Benchmark for beta-As4S4 (C2/c)

Volume
- calculated, HSE06+D3: 23.26 Å³/atom
- lab: 25.36 Å³/atom (diffraction)
- lab: 25.08 Å³/atom (diffraction)
- lab: 25.38 Å³/atom (diffraction)

Formation energy
- calculated, HSE06+D3: -0.126 eV/atom
- lab: -31 kJ/mol for AsS, or -0.161 eV/atom (formation enthalpy, β, 298.15 K)
- lab: -33.6 kJ/mol for AsS, or -0.174 eV per atom (formation enthalpy, at 298 K, by fluorine bomb calorimetry)
- lab: -134.7 kJ/mol, or -0.1745 eV/atom (formation enthalpy, 298.15 K, fluorine bomb calorimetry)